anatase-type ZrO2 in I41/amd, (001) surface, 10.8 Å film by HSE06@PBE => calculated smallest direct gap 5.250 eV; vs experiment: bulk ZrO2 (monoclinic, P21/c): smallest direct gap = 5.3 eV (electron energy loss spectroscopy)
In2SeS in No. 156 by r²SCAN+D3(BJ) => calculated smallest direct gap 0.889 eV
CdBiO2Cl in P21/m, sheet, 2 layers by PBE0@PBE => calculated smallest direct gap 4.861 eV
InGaS2 in R3m by HSE06@PBE => calculated smallest direct gap 1.638 eV
Ga2PSb in No. 156, (11-20) facet, 4.1 Å thick film by PBEsol => calculated smallest direct gap 1.624 eV
Zn3SSeTe in No. 8, (010) facet, 6.1 Å thick film by PBE+D3(BJ) => calculated smallest direct gap 1.993 eV
CdZnP2S6 in No. 5 by HSE06 => calculated smallest direct gap 3.583 eV
CdHgTe2 in No. 156, (11-20) facet, 9.2 Å thick film by HSEsol => calculated smallest direct gap 1.766 eV
ZrSiC2 in P3m1, (11-20) surface, 6.6 Å film by HSE06 (remark: doubtful: the cells may differ in a second way, such as a distortion that only some of them made, so their differences needn't come from the stated change) => calculated smallest direct gap 1.256 eV
InGaPAs in No. 160, (11-20) facet, 10.4 Å thick film by HSE06@PBE => calculated smallest direct gap 1.585 eV
Ga3PAs2 in P63mc, (10-10) surface, 6.8 Å film by r²SCAN+D3(BJ) => calculated smallest direct gap 1.412 eV
GeSi3C3Sn in R3m, (11-20) surface, 8.4 Å film by r2SCAN (remark: doubtful: the gap is so narrow that the bands may be crossed or inverted) => calculated smallest direct gap 0.260 eV